{"formula": "L12 PtCu₃", "xc": "DFT (PBE)", "theoretical density [g/cm^3]": 12.29, "mean nearest-neighbor separation [angstrom]": 2.641, "a-axis lattice constant [angstrom]": 3.735, "mean distance between the copper site and the 12 closest atoms [angstrom]": 2.641, "experiment": "a = 3.682 Å (ordered Cu3Au type)"}
{"formula": "rhombohedral MnZnTe₂", "sg": "R3m", "xc": "DFT (PBE)", "remark": "not the ground state", "max. atomic spin moment ms [μ_B]": 4.220}
{"formula": "trigonal TaNbS₂Te₂", "sg": "P3m1", "xc": "MACE-MPA-0 (machine-learned potential)", "remark": "doubtful: it includes the strain energy of another functional's geometry", "E_f [eV atom⁻¹]": -0.69}
{"formula": "BaCaAs", "sg": "I4/mmm", "xc": "SCAN", "remark": "doubtful: it includes the strain energy of another functional's geometry", "E_f [eV atom⁻¹]": -0.88}
{"formula": "monoclinic AgAsO₃", "sg": "C2/c", "case": "shear strain of +5.4% between the [100] and [010] directions", "xc": "DFT (PBE)", "min. optical phonon freq. at Γ (imag. as negative) [cm-1]": 32.03}
{"formula": "Pt6AgIn", "sg": "P4/mmm", "case": "-2% biaxial strain in the (110) plane", "xc": "DFT (r2SCAN)", "a-axis lattice constant [angstrom]": 4.027, "lattice parameter c [angstrom]": 7.792, "theoretical density [g/cm^3]": 18.33, "mean nearest-neighbor separation [angstrom]": 2.777, "shortest bond length from Ag to its first coordination sphere [angstrom]": 2.777, "maximum first-shell Ag–neighbour separation r_max [angstrom]": 2.917}
{"formula": "monoclinic WTi₃Si₄", "sg": "Pm", "xc": "DFT (PBEsol)", "E_f [eV atom⁻¹]": -0.65}
{"formula": "monoclinic NbW₃Se₆Te₂", "sg": "Pm", "case": "+1.6% [010] uniaxial strain", "xc": "PBE+D3(BJ)", "maximum first-shell Te–neighbour separation r_max [angstrom]": 2.766, "mean strain normal to the load axis [%]": -0.278}
{"formula": "tetragonal SiGeO₄", "sg": "I4₁md", "xc": "revTPSS", "harmonic average of the effective mass of holes over crystal directions [m_0]": 1.232}
{"formula": "CdZn3O4", "sg": "P3m1", "xc": "DFT (PBEsol)", "mean atomic volume [Å³/atom]": 12.8}
{"formula": "orthorhombic CsCu₂Br₃", "sg": "Cmcm", "case": "-1% [010] uniaxial strain", "xc": "DFT (PBEsol)", "mean atomic volume [Å³/atom]": 27.9, "experiment": "unstrained CsCu2Br3 (Cmcm): volume 29.52 Å³/atom (diffraction)"}
{"formula": "rhombohedral Re₄As₆S₃", "sg": "R3m", "case": "-1% [11-20] uniaxial strain", "xc": "DFT (PBEsol)", "mean atomic volume [Å³/atom]": 18.4}